{"formula": "Sc₂B₃N₅", "sg": "Imm2", "xc": "MACE-MPA-0 (machine-learned potential)", "softest optical mode frequency at q = 0 (negative if unstable) [cm-1]": 160.1}
{"formula": "NbMo₃", "sg": "Fm3̄m", "xc": "PBEsol", "softest optical mode frequency at q = 0 (negative if unstable) [cm-1]": 217.2, "λ": 0.335, "electron MFP at 300 K [nm]": 13.82}
{"formula": "MgCd2Zn2O5", "sg": "R3m", "xc": "PBEsol", "softest optical mode frequency at q = 0 (negative if unstable) [cm-1]": 32.89}
{"formula": "RuNi₃", "sg": "I4/mmm", "xc": "PBEsol", "softest optical mode frequency at q = 0 (negative if unstable) [cm-1]": 203.2}
{"formula": "CsBe₄P₃", "sg": "P4/mmm", "case": "at 4 GPa", "xc": "PBEsol", "softest optical mode frequency at q = 0 (negative if unstable) [cm-1]": 89.53}
{"formula": "Gd3CsNa2S6", "sg": "C2/m", "xc": "SevenNet-0 (machine-learned potential)", "softest optical mode frequency at q = 0 (negative if unstable) [cm-1]": 54.27}
{"formula": "Cr3Si", "sg": "Pm-3n", "xc": "SevenNet-0 (machine-learned potential)", "softest optical mode frequency at q = 0 (negative if unstable) [cm-1]": 111.0}
{"formula": "Ba₂LaRuO₆", "sg": "R3̄", "case": "+0.75% biaxial strain parallel to (0001)", "xc": "HISS", "remark": "not the ground state", "softest optical mode frequency at q = 0 (negative if unstable) [cm-1]": 57.43}
{"formula": "YScRhNi", "sg": "F-43m", "xc": "PBEsol", "softest optical mode frequency at q = 0 (negative if unstable) [cm-1]": 107.7, "λ": 0.234, "electron MFP at 300 K [nm]": 11.41}
{"formula": "Cs₃K₂AgSb₂", "sg": "R3̄m", "case": "-4.5% biaxial strain in (0001), no Poisson relaxation", "xc": "PET-OMAD-S (machine-learned potential)", "softest optical mode frequency at q = 0 (negative if unstable) [cm-1]": 43.62}
{"formula": "KBaAgVSe₄", "sg": "I4̄", "xc": "PET-OMat-S (machine-learned potential)", "softest optical mode frequency at q = 0 (negative if unstable) [cm-1]": 36.96}
{"formula": "AgSi", "sg": "Immm", "xc": "r2SCAN", "softest optical mode frequency at q = 0 (negative if unstable) [cm-1]": 30.44}
{"formula": "Ta3NbC2", "sg": "Pm", "xc": "PET-OMAD-S (machine-learned potential)", "softest optical mode frequency at q = 0 (negative if unstable) [cm-1]": 123.2}
{"formula": "Nb₂TiMo", "sg": "Fm3̄m", "xc": "PBEsol", "softest optical mode frequency at q = 0 (negative if unstable) [cm-1]": 161.5, "λ": 1.053, "electron MFP at 300 K [nm]": 2.405, "lab value": "Nb2TiMo (alloy, Im-3m): electron–phonon coupling constant = 0.55 (by McMillan's formula, McMillan formula from Tc and Debye temperature)"}
{"formula": "RhPtAl₂", "sg": "P4/mmm", "xc": "optPBE-vdW", "softest optical mode frequency at q = 0 (negative if unstable) [cm-1]": 65.29}
{"formula": "In5Ga2Sb3As4", "sg": "R3m", "case": "-2.4% uniaxial strain along [0001]", "xc": "r2SCAN", "softest optical mode frequency at q = 0 (negative if unstable) [cm-1]": 22.91}